{"compound": "NPY2", "space_group": "R-3m, #166", "method": "PBE", "N(E) within ~0.4 eV of EF [states/eV per atom]": 0.147}
{"compound": "MoSeTe", "space_group": "P-3m1, #164", "system": "atomically thin sheet, 2L", "method": "rev-vdW-DF2", "energy of cleavage [J m⁻²]": 0.4}
{"compound": "SnS", "space_group": "Pnma", "system": "(010) surface, 8.1 Å film", "method": "rVV10", "remark": "doubtful: it includes the strain energy of another functional's geometry", "surface formation energy [J m⁻²]": 0.5}
{"compound": "C3Si5", "space_group": "P1, #1", "method": "r²SCAN", "N(E) within ~0.4 eV of EF [states/eV per atom]": 0.098}
{"compound": "(110) zinc-blende scandium nitride surface", "system": "8.6 Å thin film", "method": "PBEsol", "valence band maximum below the vacuum level [eV]": 3.6}
{"compound": "CoCuAl2", "space_group": "P4/mmm", "system": "(110) surface, 8.2 Å film", "method": "vdW-DF-cx", "work function Φ [eV]": 4.8}
{"compound": "HfSeTe", "system": "neutral Te vacancy in a sheet, under +4.8% of biaxial strain in its plane, 36-atom cell, from the pure elements", "method": "PBE", "energy of formation [eV]": 2.2}
{"compound": "Ba5Nb2O15Ta2", "space_group": "P-3m1, #164", "method": "vdW-DF", "remark": "doubtful: it includes the strain energy of another functional's geometry", "E_form [eV atom⁻¹]": -3.2}
{"compound": "ordered ZrSn0.5Ge0.5O4", "space_group": "I-42m, #121", "method": "mBJ", "electron effective mass m* [m0]": 0.59}
{"compound": "La2MgNi2", "space_group": "P4/mbm, #127", "system": "neutral La-site vacancy, 30-atom simulation cell", "method": "PBEsol", "average outward movement of the atoms coordinating the defect site [Å]": 0.057, "maximum atomic displacement in the host lattice [Å]": 0.210}
{"compound": "N2WZr", "space_group": "P-6, #174", "system": "Ti substituting for Zr (6-fold site), 11.1% Ti doping", "method": "PBE", "N(E) within ~0.4 eV of EF [states/eV per atom]": 0.164}
{"compound": "CoFe4Ni2Pt", "space_group": "P4/mmm, #123", "method": "LDA", "N(E) within ~0.4 eV of EF [states/eV per atom]": 1.115, "spin polarization near EF [%]": -6.05, "largest on-site spin moment [μ_B]": 2.394}
{"compound": "TaRu2Al", "space_group": "P4/mmm", "system": "(110) surface, 4.4 Å film", "method": "MACE-MPA-0 (machine-learned potential)", "surface formation energy [J m⁻²]": 2.2}
{"compound": "(001) B4Co2Mo surface", "space_group": "Immm, #71", "system": "12.4 Å thin film", "method": "PBEsol", "work function Φ [eV]": 5.1}
{"compound": "boron antimonide (BSb)", "space_group": "Fmm2, #42", "system": "atomically thin sheet, thickness 1 layer", "method": "HSE06", "CBM depth below vacuum [eV]": 4.1}
{"compound": "Ir2SbAsS2", "space_group": "P21", "system": "(001) surface, 17.7 Å film", "method": "PBE", "calculated E_gap [eV]": 0.5}
{"compound": "wurtzite GaP", "space_group": "P63mc", "system": "(10-10) surface, 16.8 Å film", "method": "PBE+D3(BJ)", "calculated minimum direct band gap [eV]": 1.481, "expt.": "GaP (P63mc): band gap 2.19 eV (nanostructure, film, 10 K, photoluminescence excitation)"}
{"compound": "Ti2SiGe", "space_group": "C2/m", "system": "(100) surface, 8.7 Å film", "method": "r2SCAN+rVV10", "remark": "doubtful: it includes the strain energy of another functional's geometry", "surface formation energy [J m⁻²]": 1.3}
{"compound": "Y2Ni8GaAl", "space_group": "Cmmm", "system": "neutral C interstitial, 36-atom cell, from the pure elements", "method": "PBEsol", "energy of formation [eV]": 1.7}
{"compound": "(0001) alpha-quartz silica surface", "space_group": "P3221, #154", "system": "9.1 Å thin film", "method": "SevenNet-0 (machine-learned potential)", "surface formation energy [J m⁻²]": 2.2, "expt.": "SiO2 (quartz, P3121): mean surface energy 0.78 J/m² (powder)"}
{"compound": "(11-20) AlGa2N3 surface", "space_group": "P3m1, #156", "system": "8.0 Å thin film", "method": "HSE06", "calculated minimum direct band gap [eV]": 2.884, "expt.": "AlGa2N3 (alloy, P63mc): band gap 4.09 eV (film, photoluminescence peak)"}
{"compound": "PdPtSi2", "space_group": "P21/m, #11", "method": "PET-OMat-S (machine-learned potential)", "lowest zone-center optical phonon frequency (negative if imaginary) [cm-1]": 45.08}
{"compound": "TaNbAs2P2", "space_group": "Cm", "method": "PET-OMat-S (machine-learned potential)", "volume [A^3/atom]": 17}
{"compound": "Al6Ni3PtRu2", "space_group": "Cm, #8", "method": "r²SCAN", "calculated density [g/cm^3]": 8.008, "mean NN distance [Å]": 2.512, "a [Å]": 8.154, "b lattice parameter [Å]": 6.114, "lattice constant c [Å]": 6.449, "β angle of the conventional unit cell [degrees]": 108.5}